Simulation summary

| Formula | Space group | Case | Method | Remark | Result | observed |
|---|---|---|---|---|---|---|
| Co2PtRuSi4 | No. 6 | - | PET-OMat-S (machine-learned potential) | without LO-TO splitting | highest phonon wavenumber at q = 0 (without LO–TO splitting) 420 1/cm | - |
| orthorhombic NbZr$_4$N$_5$ | Immm, #71 | - | SCAN | - | near-Fermi-level density of states (DOS, window half-width ≈ 0.2 eV) 0.358 states/eV per atom | - |
| cubic potassium hydride | Fm-3m, #225 | - | DFT (PBEsol) | - | unit-cell edge length a 5.604 angstrom; crystal density 1.514 g/cm^3; mean distance to the closest neighbouring atom 2.802 angstrom | a = 5.7 Å (B1), density 1.43 g/cm³ (rock salt, X-ray density) |
| L11 PtCo | R-3m | - | EAM (force field) | - | atomic volume 12.9 A^3/atom | PtCo (P4/mmm): volume 13.34 Å³/atom (diffraction) |
| trigonal ordered Ge$_{0.75}$Sn$_{0.25}$ | P-3m1, #164 | biaxially strained by +1.6% in the (0001) plane, cell otherwise fixed | DFT (PBEsol) | without LO-TO splitting | highest phonon wavenumber at q = 0 (without LO–TO splitting) 262 1/cm | - |
| BaAlGa | P-6m2 | - | PET-MAD-S 1.6 (machine-learned potential) | - | incompressibility 39 GPa | - |
| cubic Si$_8$Ge$_7$C | F-43m, #216 | under biaxial strain of -1% in the (001) plane | GFN1-xTB (tight binding) | - | atomic volume 21.1 A^3/atom | - |
| tetragonal ordered Cd$_{0.25}$Zn$_{0.75}$O | P-4m2, #115 | - | r2SCAN meta-GGA | - | electron effective mass m* 0.13 m₀ | - |